DFT results

With GGA-PBEsol, we obtain for NbN [P-62m] (remark: doubtful) a density of states within about 0.4 eV of the Fermi level of 0.147 states/eV per atom.
Calculations on V<sub>Li</sub>[0] in KLiMnO<sub>2</sub> [C2/m] (calculated in a cell of 30 atoms) with LDA yield a net spin moment of the cell of 29 μB and a largest spin moment on one atom of 4.046 μB.
Calculations on the (100) surface of ScNbO<sub>4</sub> [Pmn2<sub>1</sub>] (5.1 Å thick) with GGA-PBEsol yield a calculated band gap of 3.2 eV. When bulk ScNbO4 (monoclinic wolframite-type, P2/c) is measured, the band gap is 4.8 eV (powder, UV-vis diffuse reflectance).
Calculations on the (101) surface of ThCr2Si2-type BaCo<sub>2</sub>As<sub>2</sub> (11.4 Å thick) with GGA-PBE yield a density of states within about 0.2 eV of the Fermi level of 0.839 states/eV per atom and a largest spin moment on one atom of 0.000 μB.
With HSE06@PBE, we obtain for the (10-10) surface of 2H-AlN (5.4 Å thick) a calculated smallest direct gap of 3.861 eV. In experiments on bulk AlN (adamantine, P63mc), the band gap is 6.2 eV (300 K).
Calculations on the (10-10) surface of Hf<sub>2</sub>TiN<sub>3</sub> [P-3m1] (8.2 Å thick) with GGA-PBE yield a work function of 4.0 eV.
With r²SCAN, we obtain for YGa<sub>4</sub>AlN<sub>6</sub> [Cm] a lattice constant a of 5.685 Å, a lattice constant b of 9.838 Å and a lattice constant c of 5.214 Å.
With LDA, we obtain for SnZnSe2 [R3m] (remark: doubtful) a mean electron effective mass of 0.32 m_e.